DFT results

TiCo2P2 (space group #139) by r2SCAN → volume 12.0 Å³/atom
RbLiSiF6 (space group P312) by PBEsol → mean electron mass 0.62 m_e
Ga3B5N7P (space group #156) by r2SCAN → volume 8.7 Å³/atom
PdPt2AgO6 (space group #65), +1.6% biaxial strain in the (001) plane by PET-MAD-S 1.6 (machine-learned potential) → energy relative to the unstrained cell 6.343 meV/atom, mean in-plane stress, positive in tension 5.296 GPa
Ni2Co7 (space group Immm), on the lattice of Ni2Cu7 by r2SCAN → mean distance to the nearest neighbour 2.503 Å, mean distance from the Co site to its 12 nearest neighbours 2.510 Å
Al2Se3 (space group #109) by PBEsol → bulk modulus 26 GPa
InGaZnO4 (space group #160), +3% shear strain between [11-20] and [1-100] by HSE06 → mean distance to the nearest neighbour 1.983 Å, shortest distance from Zn to its first shell of neighbours 1.984 Å, longest distance from Zn to its first shell of neighbours 2.001 Å
CoNi2Sn3 (space group #164) by HSE06 (remark: doubtful: it relaxed to a cell whose proportions differ from the given one's by over 8%) → calculated band gap 0.00 eV
Ag2Zn2AlGaSe6 (space group #1) by HISS → calculated smallest direct gap 1.766 eV, hole mass (harmonic mean over directions) 0.818 m_e
Cs2TeCl4Br2 (space group #139) by PBEsol → elastic Debye temperature 130.7 K
Ca2ZrO2Se2 (space group I4/mmm) by HSE06 → volume 19.1 Å³/atom
TiCoPtAl (space group #93) by r2SCAN → energy of formation -0.66 eV/atom
YBiO4 (space group #141), on the lattice of YVO4 by DD-r2SCANH → calculated smallest direct gap 3.120 eV
FeNbF6 (space group Fm-3m), spins ferromagnetic by vdW-DF2 → density of states within about 0.4 eV of the Fermi level 0.599 states/eV per atom, spin polarisation near the Fermi level -96.39 %, largest spin moment on one atom 3.582 μB
AlSiO3 (space group #162), +1.5% biaxial strain in the (0001) plane by vdW-DF2 → mean electron mass 0.46 m_e
AlPSnS (space group #156) by rev-vdW-DF2 → elastic constant C13 15.45 GPa, elastic constant C33 29.41 GPa, elastic constant C44 12.85 GPa, Poisson's ratio (Hill average) 0.239
RbNaZnO2 (space group #15) by MACE-MPA-0 (machine-learned potential) (remark: without LO-TO splitting) → top optical phonon 472 cm-1
La3Cr2N6 (space group #139), no spin by r2SCAN → volume 13.4 Å³/atom
Ru2PtPdNi4 (space group #25), +1% biaxial strain in the (010) plane by r2SCAN → volume 12.6 Å³/atom
Rb (space group #141) by vdW-DF → volume 76.0 Å³/atom; vs measured: Rb (Im-3m): volume 88.37 Å³/atom (77 K, diffraction)
CaMgCu2Al2 (space group P-3m1) by TM (remark: doubtful: it includes the strain energy of another functional's geometry) → energy of formation -0.13 eV/atom
CaAuGa (space group #62), +3.6% shear strain between [001] and [100] by optPBE-vdW → density of states within about 0.4 eV of the Fermi level 0.501 states/eV per atom
Mn2RhN (space group #187) by RPA@PBEsol (remark: doubtful: it includes the strain energy of another functional's geometry) → energy of formation -0.20 eV/atom
La2YScO6 (space group #14), -0.8% biaxial strain in the (001) plane by PBEsol → energy relative to the unstrained cell 1.702 meV/atom, mean in-plane stress, positive in tension -2.283 GPa
CuAgZnBr4 (space group P1) by GFN1-xTB (tight binding) → volume 29.6 Å³/atom
C4HAs5 (space group #14) by rVV10 → shear modulus (Hill average) 22.97 GPa, Young's modulus (Hill average) 55.10 GPa, Poisson's ratio (Hill average) 0.199
Al6AsS4 (space group #63) by r2SCAN → energy of formation -0.47 eV/atom
MgV3O8 (space group #12) by r2SCAN → density 3.554 g/cm³, mean distance to the nearest neighbour 1.754 Å, lattice constant a 8.337 Å, lattice constant b 5.562 Å, lattice constant c 6.152 Å, β of the conventional cell 91.57 °; vs measured: MgV3O8 (orthorhombic): density 3.42 g/cm³ (calculated from unit cell, X-ray)
NbV8Mo (space group #12) by PBEsol → bulk modulus 202 GPa
K3Ba6SbAs2O3 (space group #12) by LAK → calculated smallest direct gap 0.791 eV
CH3Cl3Sn (space group #62), at 3 GPa by r2SCAN+D3(BJ) → mean electron mass 0.70 m_e
Fe14CoCd (space group Cmmm) by PET-OMat-S (machine-learned potential) → lowest optical phonon at the zone centre (negative if imaginary) 80.26 cm⁻¹